DFT results

| compound | space group | system | method | remark | result | observed |
|---|---|---|---|---|---|---|
| ordered GaSe0.75S0.25 | P3m1, #156 | - | rev-vdW-DF2 | - | computed energy gap 0.69 eV | - |
| MoZrN2 | P63/mmc | on the lattice of MoRuN2 | LAK | doubtful | near-Fermi-level density of states (DOS, window half-width ≈ 0.2 eV) 0.316 states/eV per atom | - |
| PbZnSSe | P3m1, #156 | on the lattice of CdZnSSe | vdW-DF2 | without LO-TO splitting | highest optical phonon frequency at Γ 346 1/cm | - |
| Sn3SiGe2 | Imm2, #44 | +1% biaxial strain in the (001) plane | DFT-PBEsol | - | strain energy per atom 1.317 meV per atom; mean in-plane normal stress in the tension-positive convention 0.835 GPa | - |
| InGa3S4 | P3m1 | - | PBE+D3 | doubtful: it includes the strain energy of another functional's geometry | formation energy per atom -0.72 eV atom⁻¹ | - |
| InGaN2 | P3m1 | +2% biaxial strain in the (10-10) plane | DFT-PBEsol | - | lowest optical phonon frequency at Γ (imaginary shown as negative) 104.2 1/cm | - |
| tetragonal LaOCl | P4/nmm | -1.5% biaxial strain in the (001) plane | DFT-PBE | - | total (electronic + ionic) dielectric constant 16.3 | LaOCl (P4/nmm): static permittivity = 10.8 (nanostructure, along c) |
| potassium palladium bromide (K2PdBr4) | P4/mmm, #123 | - | DFT-r2SCAN | - | electron effective mass m* 0.82 mₑ | - |
| WVSe2Te2 | P-6m2, #187 | on the lattice of WMoSe2Te2 | DFT (LDA) | - | near-Fermi-level density of states (DOS, window half-width ≈ 0.2 eV) 0.426 states/eV per atom; spin polarization near the Fermi level -12.24 %; largest on-site spin moment 0.689 μB | - |
| B2 AuCd | Pm-3m, #221 | - | DFT-PBEsol | - | near-Fermi-level density of states (DOS, window half-width ≈ 0.2 eV) 0.242 states/eV per atom; average Fermi velocity 15.22 10⁵ m/s | - |
| cadmium zinc oxide (CdZn5O6) | Cm, #8 | -2% uniaxial strain along [100] | DFT-PBE | - | computed lowest direct bandgap 0.446 eV | - |
| ordered Ga0.5Al0.5Sb | P-4m2, #115 | - | DFT-HSE06 | - | computed lowest direct bandgap 1.286 eV | - |